Calculated properties

Ca₂LaInSeS₃ (space group Pm, no. 6) | MS1 | computed bandgap: 0.27 eV
tantalum monophosphide(1 0 0) (space group I4₁md, no. 109), t_film = 6.6 Å | DFT-r2SCAN | computed bandgap: 0.00 eV; vs experiment: bulk TaP (I41md): band gap 0 eV (metallic, no gap)
Sc₂AsS(11-20) (space group R-3m, no. 166), t_film = 7.5 Å | DFT-PBEsol | computed bandgap: 0.00 eV
VPd₅(0 1 0) (space group Cmmm, no. 65), t_film = 22.8 Å | HISS | computed bandgap: 0.00 eV
T′-lanthanum copper oxide | DFT-HSE06 | computed bandgap: 0.00 eV
SrRhGa (space group P4/nmm) | DFT-HSE06 | computed bandgap: 0.00 eV
InGaAl₂BSb₅ (space group Cm, no. 8) | DFT (LDA) (remark: doubtful: the gap is so narrow that the bands may be crossed or inverted) | computed bandgap: 0.11 eV
BaMgBi₂O₅ (space group Immm, no. 71) | CAM-B3LYP | computed bandgap: 5.42 eV
AuCuF₆(1 1 0) (space group P2₁/c, no. 14), t_film = 8.6 Å | DFT-PBEsol | computed bandgap: 0.00 eV
RaAs2O6 (space group P-31m), (11-20) surface, 9.9 Å film | HISS+SOC | computed bandgap: 5.82 eV
CrB4 (space group Pnnm), (001) surface, 5.7 Å film | DFT (LDA) | computed bandgap: 0.00 eV
Cd3Zn2S2Te3 (space group Imm2), (100) surface, 8.6 Å film | DFT-HSE06 | computed bandgap: 1.97 eV